Computed values

* h-MgO in P6₃/mmc, -2.4% (11-20) biaxial strain, out-of-plane dimension fixed: PET-OMat-S (machine-learned potential) (remark: without LO-TO splitting) top optical phonon 577 cm-1; vs lab value: unstrained MgO (rocksalt, Fm-3m): highest zone-centre phonon 401 cm⁻¹ (powder, IR absorption)
* FeMoNi₂ in Pmmm: revTPSS density of states within about 0.4 eV of the Fermi level 0.922 states/eV per atom, largest spin moment on one atom 2.414 μB
* BiSb3Te6 in R3m: PBE+D3(BJ) lattice constant a 4.302 Å, lattice constant c 59.87 Å, density 6.955 g/cm³, mean distance to the nearest neighbour 3.049 Å, shortest distance from Bi to its first shell of neighbours 3.060 Å, longest distance from Bi to its first shell of neighbours 3.231 Å
* Hf2GeSiO8 in I-4: HSE06@PBE calculated smallest direct gap 6.759 eV
* ScB2N3 in Fmm2: LDA (remark: doubtful: the gap is so narrow that the bands may be inverted) hole mass (harmonic mean over directions) 1.024 m_e
* Ta3NbO10 in Amm2, +1.6% biaxial strain in the (001) plane: PBE0@PBE calculated smallest direct gap 5.157 eV
* Ni₃Pd in P4/mmm, -3.6% uniaxial deformation along [110]: PBE net moment 0.57 μB/atom; vs lab value: unstrained Ni0.75Pd0.25 (alloy, Fm-3m): saturation moment per atom 0.59 μB
* CoGeNiSi in Pmc2₁: PBEsol longest distance from Ni to its first shell of neighbours 2.752 Å
* GeTi3O8 in C2/m: PBE mean electron mass 0.76 m_e
* Al₂NP in P3m1, under 15 GPa: HSEsol calculated smallest direct gap 0.201 eV
* MgZnSSe in P3m1, at 3 GPa: PBEsol volume 21.5 Å³/atom
* O₃SiZn in Cm, -1% uniaxial deformation along [001]: PBEsol mean electron mass 0.31 m_e
* PtSe₂, 2D sheet: PBE mean electron mass 0.30 m_e
* ordered GaP₀.₅As₀.₅ in P3m1: HSE03 calculated band gap 1.39 eV; vs lab value: GaP0.5As0.5 (alloy, F-43m): band gap 2.05 eV
* ordered TiTa₀.₅Nb₀.₅Co₄ in R3m, under 2.5 GPa: PBE volume 12.3 Å³/atom
* C in Fd-3m, -1.5% uniaxial strain along [110]: r2SCAN volume 5.6 Å³/atom; vs lab value: unstrained C (Fd-3m): volume 5.67 Å³/atom (diffraction)
* Ge₈NbTa₂W in Pmmm: PET-OMAD-S (machine-learned potential) bulk modulus 156 GPa
* C₂SiZr in P3m1, P3m1 ordered phase, 25% dissimilar pairs: PET-OMat-S+D3(BJ) (machine-learned potential) energy relative to the P63mc order -93.73 meV/atom
* TlAlTe2 in I4/mcm: LDA lowest optical phonon at the zone centre (negative if imaginary) 17.89 cm⁻¹
* ordered Hg₀.₂₅Zn₀.₇₅S₀.₅Se₀.₅ in Pmm2: Stillinger-Weber (force field) lowest optical phonon at the zone centre (negative if imaginary) 63.14 cm⁻¹
* Al₂Ga₃InN₆ in P-4m2, -0.75% (110) biaxial strain: PBE energy relative to the unstrained cell 1.016 meV/atom, mean in-plane stress, positive in tension -1.830 GPa
* HfMg₂O₆Si in R3: SevenNet-0 (machine-learned potential) volume 10.3 Å³/atom
* Au₃Cu₂Pd₂Si₃ in P2/m, -0.8% uniaxial deformation along [010]: PBE density of states within about 0.2 eV of the Fermi level 0.297 states/eV per atom
* cubic SrTiO3 in Pm-3m, at 2 GPa: PBEsol mean electronic relative permittivity 6.360, lowest optical phonon at the zone centre (negative if imaginary) -59.88 cm⁻¹; vs lab value: SrTiO3 (perovskite, Pm-3m) at ambient pressure: electronic permittivity 5.2